Within DFT (LDA), the palladium silicide Pd$_2$Si$_3$ in P6$_3$/mmc is found to have a volume of 15.3 Å³/atom.
Within N12, the Rh-Pd-Ag compound RhPdAg$_4$ in Pmmm is found to have a volume of 16.1 Å³/atom.
the Y-Pd-Ag compound Y$_2$PdAg in P4/mmm ((110) plane strained biaxially by -1%) was studied in DFT (LDA), where its volume equals 20.9 Å³/atom.
Mg2BeZnS4 in R3m was studied in DFT-r2SCAN, where its volume equals 19.8 Å³/atom.
CsRbMgCdP$_2$ in Pmm2 was studied in r2SCAN+D4+SOC, where its volume equals 28.1 Å³/atom.
Experiment gives HgBr2 (Cmc21) a volume of 32.73 Å³/atom (diffraction). Within rVV10, HgBr2 in Cmc21 is found to have a volume of 31.9 Å³/atom.
Within PET-OMAD-S (machine-learned potential), TiMoRu6 in P4/mmm is found to have a volume of 13.8 Å³/atom.
ZrVRu2 in Fm-3m was studied in DFT-PBEsol, where its volume equals 15.0 Å³/atom.
As measured, Ti (P63/mmc) has a volume of 17.66 Å³/atom (diffraction). alpha-Ti in P63/mmc was studied in GFN1-xTB (tight binding), where its volume equals 18.2 Å³/atom.
BaYPt2 in P4/mmm was studied in r2SCAN+SOC, where its volume equals 24.4 Å³/atom.
Within r2SCAN+D4, the silver indium gallium oxide Ag$_3$InGa$_2$O$_6$ in C2/m is found to have a volume of 12.7 Å³/atom.
the lanthanum palladium arsenide LaPdAs in I4$_1$md was studied in DFT-PBEsol, where its volume equals 22.0 Å³/atom.
Ge3SnSeTe3 in P4/mmm was studied in OFR2, where its volume equals 26.3 Å³/atom.
Within DFT-r2SCAN, MgCd$_2$S$_2$Te in Imm2 is found to have a volume of 27.6 Å³/atom.
Within DFT-r2SCAN, the yttrium tungsten oxide YWO$_4$ in Cmmm ((001) plane strained biaxially by -3%) is found to have a volume of 12.5 Å³/atom.
the Mg-Ag compound Mg$_5$Ag in R32 was studied in DFT-r2SCAN, where its volume equals 20.7 Å³/atom.
Within DFT-HSE06, Mg2Hg4SeS5 in Cm is found to have a volume of 25.4 Å³/atom.
Within HSE03, the Rh-Cu-Al compound RhCuAl$_2$ in P4/mmm is found to have a volume of 13.2 Å³/atom.
Within DFT-HSE06, Rb$_2$HfCl$_2$I$_4$ in C2/m (under uniaxial strain of +0.5% in the [100] direction) is found to have a volume of 40.3 Å³/atom.
Experimentally, GaS (P63/mmc) has a volume of 21.57 Å³/atom (diffraction). Within SCAN+rVV10, GaS in Pnnm is found to have a volume of 22.1 Å³/atom.
the zirconium sulfide Zr$_2$S in P6$_3$/mmc was studied in mBEEF, where its volume equals 20.3 Å³/atom.
the scandium silver silicide Sc$_2$AgSi$_2$ in P4/mbm was studied in MS0, where its volume equals 17.8 Å³/atom.
Within DFT-r2SCAN, TiSSe in Pnma is found to have a volume of 21.9 Å³/atom.
W$_2$Si$_3$C$_5$ in P3m1 was studied in DFT-PBEsol, where its volume equals 11.3 Å³/atom.